DFT results

At the r2SCAN+rVV10 level, C₁₃H₅Cl₄N₂S [P-1, triclinic] shows a shear modulus of 6.3 GPa, a Young's modulus of 16.3 GPa, a Poisson ratio of 0.29, a density of 1.87 g/cm³, a hydrostatic bulk modulus of 12.1 GPa and a universal anisotropy index of 5.9.

According to r2SCAN, Sc2Mn5B4 [Fmmm] has a shear modulus of 85.2 GPa, a Young's modulus of 218 GPa, a Poisson ratio of 0.28, a density of 5.37 g/cm³, a hydrostatic bulk modulus of 161 GPa and a universal anisotropy index of 0.48.

At the r2SCAN level, Y₂NiSi [P2₁/m, monoclinic] shows a shear modulus of 42.6 GPa, a Young's modulus of 109 GPa, a Poisson ratio of 0.28, a density of 5.12 g/cm³, a hydrostatic bulk modulus of 80.6 GPa and a universal anisotropy index of 0.41.

At the r2SCAN level, Ir₅Sn₇ [I4mm, tetragonal] shows a shear modulus of 67.9 GPa, a Young's modulus of 178 GPa, a Poisson ratio of 0.31, a density of 12.4 g/cm³, a hydrostatic bulk modulus of 155 GPa and a universal anisotropy index of 0.24.

At the r2SCAN level, MgIn₂As₂ [P6₃/mmc, hexagonal] shows a shear modulus of 29.3 GPa, a Young's modulus of 74.8 GPa, a Poisson ratio of 0.27, a density of 5.40 g/cm³, a hydrostatic bulk modulus of 55.2 GPa and a universal anisotropy index of 0.30.

According to r2SCAN, YCuGa3 [I-4m2] has a shear modulus of 53.0 GPa, a Young's modulus of 134 GPa, a Poisson ratio of 0.27, a density of 6.86 g/cm³, a hydrostatic bulk modulus of 95.3 GPa and a universal anisotropy index of 0.02.

At the r2SCAN level, PdPtCu₆ [P4/mmm, tetragonal] shows a shear modulus of 57.5 GPa, a Young's modulus of 156 GPa, a Poisson ratio of 0.36, a density of 11.4 g/cm³, a hydrostatic bulk modulus of 179 GPa and a universal anisotropy index of 1.3.

According to r2SCAN, Pt₃Ga₄ [C2/m, monoclinic] has a shear modulus of 28.5 GPa, a Young's modulus of 77.5 GPa, a Poisson ratio of 0.36, a density of 11.4 g/cm³, a hydrostatic bulk modulus of 91.1 GPa and a universal anisotropy index of 1.2.

According to r2SCAN, Mg₁₄InBi [P-6m2, hexagonal] has a shear modulus of 17.7 GPa, a Young's modulus of 46.5 GPa, a Poisson ratio of 0.31, a density of 3.01 g/cm³, a hydrostatic bulk modulus of 41.8 GPa and a universal anisotropy index of 0.08.

At the r2SCAN+rVV10 level, BaLaAg2Sb2 [P-3m1] shows a shear modulus of 29.9 GPa, a Young's modulus of 76.3 GPa, a Poisson ratio of 0.28, a density of 7.04 g/cm³, a hydrostatic bulk modulus of 53.7 GPa and a universal anisotropy index of 0.67.

According to r2SCAN, CaNb₂Al₄ [I4/mmm, tetragonal] has a shear modulus of 64.6 GPa, a Young's modulus of 160 GPa, a Poisson ratio of 0.24, a density of 4.21 g/cm³, a hydrostatic bulk modulus of 100 GPa and a universal anisotropy index of 0.49.

According to r2SCAN, MnPt5Ga [P4/mmm] has a shear modulus of 75.6 GPa, a Young's modulus of 201 GPa, a Poisson ratio of 0.33, a density of 16.6 g/cm³, a hydrostatic bulk modulus of 194 GPa and a universal anisotropy index of 0.70.

At the r2SCAN level, SrCa₂IrO₆ [P2₁/c, monoclinic] shows a shear modulus of 54.4 GPa, a Young's modulus of 140 GPa, a Poisson ratio of 0.29, a density of 5.55 g/cm³, a hydrostatic bulk modulus of 107 GPa and a universal anisotropy index of 0.22.

According to r2SCAN+rVV10, YAg3Te3 [R-3] has a shear modulus of 17.8 GPa, a Young's modulus of 47.0 GPa, a Poisson ratio of 0.32, a density of 6.97 g/cm³, a hydrostatic bulk modulus of 42.8 GPa and a universal anisotropy index of 0.25.

According to r2SCAN, Cr₂Rh₃Ir₄ [C2/m, monoclinic] has a shear modulus of 175 GPa, a Young's modulus of 435 GPa, a Poisson ratio of 0.24, a density of 15.9 g/cm³, a hydrostatic bulk modulus of 280 GPa and a universal anisotropy index of 0.34.

At the r2SCAN level, InW₄Se₈ [F-43m, cubic] shows a shear modulus of 45.7 GPa, a Young's modulus of 116 GPa, a Poisson ratio of 0.27, a density of 8.83 g/cm³, a hydrostatic bulk modulus of 85.9 GPa and a universal anisotropy index of 0.19.

At the r2SCAN level, CaCo₂SbN [Cmcm, orthorhombic] shows a shear modulus of 47.0 GPa, a Young's modulus of 120 GPa, a Poisson ratio of 0.28, a density of 6.26 g/cm³, a hydrostatic bulk modulus of 89.8 GPa and a universal anisotropy index of 0.15.

At the r2SCAN level, SrSi₇N₁₀ [Pc, monoclinic] shows a shear modulus of 104 GPa, a Young's modulus of 257 GPa, a Poisson ratio of 0.24, a density of 3.32 g/cm³, a hydrostatic bulk modulus of 164 GPa and a universal anisotropy index of 0.20.

According to r2SCAN+rVV10, Sr₄SbAs [P4/mmm, tetragonal] has a shear modulus of 18.6 GPa, a Young's modulus of 47.1 GPa, a Poisson ratio of 0.27, a density of 4.16 g/cm³, a hydrostatic bulk modulus of 33.6 GPa and a universal anisotropy index of 0.89.

According to r2SCAN, La₂ScPd₄Si₃ [P-4m2, tetragonal] has a shear modulus of 33.1 GPa, a Young's modulus of 90.6 GPa, a Poisson ratio of 0.37, a density of 7.17 g/cm³, a hydrostatic bulk modulus of 115 GPa and a universal anisotropy index of 0.60.

According to r2SCAN, LaY₇ [Fm-3m, cubic] has a shear modulus of 21.9 GPa, a Young's modulus of 54.5 GPa, a Poisson ratio of 0.24, a density of 4.64 g/cm³, a hydrostatic bulk modulus of 35.5 GPa and a universal anisotropy index of 1.3.

According to r2SCAN+U, SrVO₃ [P-1, triclinic] has a shear modulus of 31.0 GPa, a Young's modulus of 80.9 GPa, a Poisson ratio of 0.30, a density of 4.29 g/cm³, a hydrostatic bulk modulus of 62.3 GPa and a universal anisotropy index of 1.9. Experiment gives SrVO3 (Pm-3m) a shear modulus of 90 GPa and a Young's modulus of 224 GPa.

According to r2SCAN+rVV10, ZrTeS₂ [P2₁/m, monoclinic] has a shear modulus of 24.4 GPa, a Young's modulus of 61.0 GPa, a Poisson ratio of 0.25, a density of 5.04 g/cm³, a hydrostatic bulk modulus of 35.2 GPa and a universal anisotropy index of 2.6.

At the r2SCAN level, MoPt₃Si₄ [Pnma, orthorhombic] shows a shear modulus of 96.7 GPa, a Young's modulus of 250 GPa, a Poisson ratio of 0.30, a density of 11.1 g/cm³, a hydrostatic bulk modulus of 204 GPa and a universal anisotropy index of 0.28.